formula; space group; system; theory; result; measured
RbCoTa₂O₇; No. 51; -; PBE+U; "lattice parameter along the a axis 5.667 Å; lattice constant b 11.46 Å; lattice constant c 5.524 Å"; -
HfGeO₄; No. 88; -; DFT-PBE; "lattice parameter along the a axis 4.899 Å; lattice constant c 10.62 Å; calculated density 8.208 g/cm3; average nearest-neighbor distance 1.853 Å"; a = 4.85, c = 10.5 Å (scheelite)
RuCu9Al2; P-3m1; at 2.5 GPa; DFT (r2SCAN); "lattice parameter along the a axis 4.073 Å; lattice constant c 9.972 Å; calculated density 8.427 g/cm3; average nearest-neighbor distance 2.464 Å; minimum first-shell distance around Cu 2.440 Å; longest Cu bond length in the first coordination shell 2.886 Å"; -
Sn₄S₇Se; No. 6; +3% [100] uniaxial strain; PBE+D3(BJ); "lattice parameter along the a axis 6.576 Å; lattice constant b 3.667 Å; lattice constant c 11.56 Å; calculated density 4.634 g/cm3; average nearest-neighbor distance 2.594 Å; minimum first-shell distance around Sn 2.583 Å"; -
In10SbP3As6; P1; -; DFT-PBEsol; "lattice parameter along the a axis 6.087 Å; lattice constant b 9.585 Å; lattice constant c 9.588 Å; calculated density 5.380 g/cm3; average nearest-neighbor distance 2.597 Å; minimum first-shell distance around In 2.554 Å"; -
TaNbAsP; No. 8; -0.75% [010] uniaxial strain; DFT-PBEsol; "lattice parameter along the a axis 11.96 Å; lattice constant b 3.338 Å; lattice constant c 10.19 Å; calculated density 9.695 g/cm3; average nearest-neighbor distance 2.533 Å; minimum first-shell distance around Ta 2.503 Å"; -
cubic GeTe; Fm-3m; -; DFT-PBEsol; "lattice parameter along the a axis 5.902 Å; calculated density 6.470 g/cm3; average nearest-neighbor distance 2.951 Å"; a = 6.01 Å (β, rock-salt, high-temperature phase, stable above 630-700 K), density 5.97 g/cm³ (NaCl type, solid at the melting point)
t-ZrO₂; -; +0.75% [110] uniaxial strain; DFT-PBEsol; "lattice parameter along the a axis 3.595 Å; lattice constant c 5.173 Å; calculated density 6.122 g/cm3; average nearest-neighbor distance 2.076 Å; minimum first-shell distance around Zr 2.076 Å; longest Zr bond length in the first coordination shell 2.076 Å"; unstrained ZrO2 (tetragonal, P42/nmc): a = 5.11 Å (face-centred fluorite-type cell), density 6.1 g/cm³
Hf₂NbTiO₈; No. 111; +0.75% (001) biaxial strain; DFT-PBEsol; lattice parameter along the a axis 5.071 Å; -
body-centered cubic V; -; -; DFT-PBEsol; "lattice parameter along the a axis 2.968 Å; calculated density 6.472 g/cm3; average nearest-neighbor distance 2.570 Å"; a = 3.02 Å (cubic), density 6 g/cm³ (298 K)
IrO₂; No. 205; +2% (111) biaxial strain; DFT-PBEsol; "lattice parameter along the a axis 4.904 Å; calculated density 12.64 g/cm3; average nearest-neighbor distance 1.994 Å; minimum first-shell distance around Ir 1.984 Å; longest Ir bond length in the first coordination shell 2.028 Å; ε⊥ (normal to the (111) plane) -1.482 %"; unstrained IrO2 (tetragonal, P42/mnm): density 11.72 g/cm³
Pb₃SnSeTe₃; No. 123; +0.5% [110] uniaxial strain; DFT-PBEsol; "lattice parameter along the a axis 4.469 Å; lattice constant c 12.63 Å; calculated density 7.916 g/cm3; average nearest-neighbor distance 3.100 Å; minimum first-shell distance around Te 3.116 Å; longest Te bond length in the first coordination shell 3.265 Å"; -
FeCoAs₂; No. 31; -2.4% (001) biaxial strain; DFT-PBEsol; "lattice parameter along the a axis 3.317 Å; lattice constant b 5.072 Å; lattice constant c 5.938 Å; calculated density 8.796 g/cm3; average nearest-neighbor distance 2.273 Å; minimum first-shell distance around Fe 2.278 Å"; -
Bi₃SbTe₆; No. 6; -; PBE+D3(BJ); "lattice parameter along the a axis 7.548 Å; lattice constant b 4.356 Å; lattice constant c 10.37 Å; calculated density 7.602 g/cm3; average nearest-neighbor distance 3.067 Å"; -
tetragonal BiOCl; No. 129; P = 4 GPa; PBE+D3(BJ); "lattice parameter along the a axis 3.871 Å; lattice constant c 7.051 Å; calculated density 8.186 g/cm3; average nearest-neighbor distance 2.549 Å; minimum first-shell distance around O 2.314 Å; longest O bond length in the first coordination shell 2.314 Å"; BiOCl (bismoclite, P4/nmm) at ambient pressure: a = 3.9, c = 7.38 Å (X-ray diffraction), density 7.7 g/cm³ (calculated from X-ray cell)
LuGa₂AlO₆; No. 8; -1.5% (001) biaxial strain; DFT-PBE; "lattice parameter along the a axis 12.53 Å; lattice constant b 3.111 Å; lattice constant c 6.010 Å; calculated density 6.357 g/cm3; average nearest-neighbor distance 1.865 Å; minimum first-shell distance around O 1.769 Å"; -
SrSnS3; Pnma; +1.5% uniaxial strain along [100]; DFT-PBEsol; "lattice parameter along the a axis 8.243 Å; lattice constant b 3.855 Å; lattice constant c 14.03 Å; calculated density 4.508 g/cm3; average nearest-neighbor distance 2.630 Å; minimum first-shell distance around Sn 2.458 Å"; -
Heusler AuCuZn2; Fm-3m; -; DFT-PBE; "lattice parameter along the a axis 6.180 Å; calculated density 11.01 g/cm3; average nearest-neighbor distance 2.676 Å"; a = 6.127 Å (β″, Heusler (Cu2MnAl type), alloy 25.22 Au, 24.72 Cu, 50.06 at.% Zn)
Pb₂ZrTiO₆; No. 87; +3% (001) biaxial strain; DFT-PBEsol; "lattice parameter along the a axis 5.821 Å; lattice constant c 7.950 Å; calculated density 8.006 g/cm3; average nearest-neighbor distance 2.124 Å; minimum first-shell distance around Pb 2.675 Å; longest Pb bond length in the first coordination shell 3.060 Å"; -
AuCu₂; No. 139; -; DFT-PBEsol; "lattice parameter along the a axis 3.058 Å; lattice constant c 8.522 Å; calculated density 13.50 g/cm3; average nearest-neighbor distance 2.539 Å"; -
Ga₆AlSb₇; No. 44; P = 3 GPa; DFT (r2SCAN); "lattice parameter along the a axis 4.277 Å; lattice constant b 29.90 Å; lattice constant c 6.033 Å; calculated density 5.585 g/cm3; average nearest-neighbor distance 2.613 Å; minimum first-shell distance around Al 2.625 Å"; -
SnZnS₂; No. 187; -; rev-vdW-DF2; "lattice parameter along the a axis 3.835 Å; lattice constant c 17.18 Å; calculated density 3.769 g/cm3; average nearest-neighbor distance 2.439 Å; minimum first-shell distance around S 2.240 Å; longest S bond length in the first coordination shell 2.800 Å"; -
AgTaO₃; No. 167; -; DFT (r2SCAN); "lattice parameter along the a axis 5.526 Å; lattice constant c 13.79 Å; calculated density 9.204 g/cm3; average nearest-neighbor distance 2.081 Å"; AgTaO3 (perovskite type): density 9.244 g/cm³ (X-ray cell volume)
Na₂Ti₂Sb₂O; No. 139; -; DFT-PBE; "lattice parameter along the a axis 4.148 Å; lattice constant c 16.86 Å; calculated density 4.594 g/cm3; average nearest-neighbor distance 2.601 Å; minimum first-shell distance around Sb 2.904 Å; longest Sb bond length in the first coordination shell 3.569 Å"; a = 4.16, c = 16.558 Å (anti-K2NiF4 type, 150 K, powder neutron diffraction)
WMo₃Se₂Te₆; No. 156; +1.5% [11̄00] uniaxial strain; rev-vdW-DF2; "lattice parameter along the a axis 3.513 Å; lattice constant c 27.52 Å; calculated density 7.950 g/cm3; average nearest-neighbor distance 2.674 Å; minimum first-shell distance around Te 2.720 Å; longest Te bond length in the first coordination shell 2.742 Å"; -
CuO; No. 131; +2% (001) biaxial strain; DFT-PBE; "lattice parameter along the a axis 3.018 Å; lattice constant c 5.105 Å; calculated density 5.683 g/cm3; average nearest-neighbor distance 1.976 Å; minimum first-shell distance around Cu 1.976 Å; longest Cu bond length in the first coordination shell 1.976 Å"; unstrained CuO (monoclinic, C2/c): density 6.4 g/cm³ (298 K)
Ag₃Cu₂NiSn₂; No. 160; P = 12 GPa; DFT-PBEsol; "lattice parameter along the a axis 4.356 Å; lattice constant c 21.43 Å; calculated density 10.57 g/cm3; average nearest-neighbor distance 2.608 Å; minimum first-shell distance around Ag 2.597 Å; longest Ag bond length in the first coordination shell 3.172 Å"; -
antiperovskite La₃InN; No. 221; -; DFT-PBEsol; "lattice parameter along the a axis 5.064 Å; calculated density 6.977 g/cm3; average nearest-neighbor distance 2.742 Å"; a = 5.129 Å (powder X-ray diffraction), density 6.821 g/cm³ (cubic, calculated from X-ray lattice parameter)
MgMn₅S₃Se₃; No. 156; -; DFT-PBE; "lattice parameter along the a axis 4.112 Å; lattice constant c 19.93 Å; calculated density 3.595 g/cm3; average nearest-neighbor distance 2.481 Å; minimum first-shell distance around Mn 2.411 Å; longest Mn bond length in the first coordination shell 2.582 Å"; -
Ba₃ZrTi₂O₉; No. 35; P = 5 GPa; DFT-PBEsol; "lattice parameter along the a axis 5.652 Å; lattice constant b 16.96 Å; lattice constant c 4.091 Å; calculated density 6.291 g/cm3; average nearest-neighbor distance 2.099 Å; minimum first-shell distance around Ba 2.750 Å"; -
α-BeCl₂; -; -; r2SCAN+D3(BJ); "lattice parameter along the a axis 5.143 Å; lattice constant b 9.683 Å; lattice constant c 5.201 Å; calculated density 2.049 g/cm3; average nearest-neighbor distance 2.026 Å; minimum first-shell distance around Be 2.026 Å"; a = 5.285, b = 9.807, c = 5.227 Å (diffraction, on the paper's own axes), density 1.899 g/cm³ (α' (metastable, orthorhombic body-centred, SiS2 type))
Al2InGa3Sb6; P31m; +1.2% biaxial strain in the (0001) plane; DFT-PBEsol; "lattice parameter along the a axis 7.656 Å; lattice constant c 7.170 Å; calculated density 5.058 g/cm3; average nearest-neighbor distance 2.683 Å; minimum first-shell distance around Sb 2.663 Å; longest Sb bond length in the first coordination shell 2.819 Å"; -